## Tl$_3$CoCl$_5$ (I4/mcm, tetragonal)
r2SCAN+U+rVV10 results
volume: 27 Å³ per atom
experiment: volume = 28.62 Å³/atom (diffraction)

## Fe$_6$CN (P312, trigonal)
r2SCAN meta-GGA results
volume: 10 Å³ per atom